U3Pd3Sb4 (I-43d): theory against experiment

Lattice constant a: measured: 9.684 Å | calculated: DFT-PBEsol 9.586 Å